Calculated properties

Q: What does optB88-vdW give for Ge2BiSb3Te8 (R3m) (-0.75% biaxial strain in the (0001) plane)?
A: The volume is 33 A^3/atom.

Task: estimate the rVV10 result for TaVCN (Pmm2).
Answer: volume 10 A^3/atom

Task: estimate the r2SCAN meta-GGA result for Ir2Co3Cr3 (P-6m2, #187) ((0001) biaxial strain, ε = +1.6%).
Answer: volume 12 A^3/atom

Q: What does DFT (PBE) give for MnFeB (Fmmm, #69)?
A: The volume is 9 A^3/atom.

As measured, Ni3Mn (Pm-3m) has a volume of 11.60 Å³/atom (diffraction).
Q: What does DFT (PBE) give for Ni3Mn (Pmmm, #47)?
A: The volume is 11 A^3/atom.

Q: What does GFN1-xTB (tight binding) give for MoWS2Se2 (P3m1, #156) ((0001) biaxial strain, ε = -3.6%) (remark: doubtful: it relaxed to a cell whose proportions differ from the given one's by over 8%)?
A: The volume is 17 A^3/atom.

Task: estimate the WC result for Be2NaGe2 (P4/nmm, #129).
Answer: volume 15 A^3/atom

Q: What does PBE+U give for ZnVCrO4 (Imma)?
A: The volume is 11 A^3/atom.

Q: What does MACE-MPA-0+D3(BJ) (machine-learned potential) give for Al5AgSe8 (F-43m, #216) ((001) biaxial strain, ε = -4.5%)?
A: The volume is 21 A^3/atom.

Task: estimate the PET-OMAD-S (machine-learned potential) result for PtIrGeSi (Pm, #6) ((001) biaxial strain, ε = +3.6%).
Answer: volume 16 A^3/atom

Q: What does PET-OMat-S (machine-learned potential) give for LiKBr3 (R-3c, #167)?
A: The volume is 29 A^3/atom.

Q: What does PET-OMAD-S (machine-learned potential) give for Zr5HfN6 (C2/m, #12) ((010) biaxial strain, ε = +1.5%)?
A: The volume is 12 A^3/atom.